{"formula": "In₄NAs₂Sb", "sg": "R3m, no. 160", "xc": "PET-OMat-S (machine-learned potential)", "average volume per atom [Å^3/atom]": 28}
{"formula": "BaCu₂Se₂", "sg": "Pnma, no. 62", "case": "biaxial ε_∥ = +1.2%, (001) plane", "measured": "unstrained BaCu2Se2 (Pnma): volume = 21.78 Å³/atom (diffraction)", "xc": "PBEsol", "average volume per atom [Å^3/atom]": 21}
{"formula": "H8P2ClF", "sg": "F-43m", "xc": "vdW-DF3-opt1", "average volume per atom [Å^3/atom]": 11}
{"formula": "Rb₅AgO₂Te", "sg": "P4/mmm, no. 123", "xc": "r2SCAN", "average volume per atom [Å^3/atom]": 34}
{"formula": "Ni₅CuAl₄", "sg": "P4/mmm, no. 123", "xc": "PBEsol", "average volume per atom [Å^3/atom]": 12}
{"formula": "BaPb₂Te₃", "sg": "P3̄m1, no. 164", "xc": "PET-OMAD-S (machine-learned potential)", "average volume per atom [Å^3/atom]": 36}
{"formula": "Mn₂SiGe", "sg": "P2₁, no. 4", "case": "biaxial ε_∥ = -0.8%, (001) plane", "xc": "PBEsol", "average volume per atom [Å^3/atom]": 12}
{"formula": "Ti₂Te₃", "sg": "R3̄, no. 148", "case": "biaxial ε_∥ = +3%, (101̄0) plane", "xc": "PBEsol", "average volume per atom [Å^3/atom]": 25}
{"formula": "CdZn₄O₅", "sg": "Immm, no. 71", "xc": "PBEsol", "average volume per atom [Å^3/atom]": 10}
{"formula": "HgIn4Sb4Te", "sg": "R3m", "xc": "PET-OMat-S (machine-learned potential)", "average volume per atom [Å^3/atom]": 37}
{"formula": "TaWCN", "sg": "P3m1", "xc": "r2SCAN", "average volume per atom [Å^3/atom]": 11}
{"formula": "CrAu₃", "sg": "Pm3̄m, no. 221", "case": "parallel spins", "xc": "LDA", "average volume per atom [Å^3/atom]": 16}
{"formula": "CaPbGe2O6", "sg": "Fm-3m", "xc": "HSE06", "average volume per atom [Å^3/atom]": 11}
{"formula": "Fe₄Ag₃Pt₂", "sg": "Imm2, no. 44", "xc": "r2SCAN", "average volume per atom [Å^3/atom]": 15}
{"formula": "Na₂LiSbSe₄", "sg": "I4̄, no. 82", "xc": "PBEsol", "average volume per atom [Å^3/atom]": 27}
{"formula": "chalcopyrite CdSnP₂", "sg": "I4̄2d, no. 122", "xc": "PBEsol", "average volume per atom [Å^3/atom]": 25}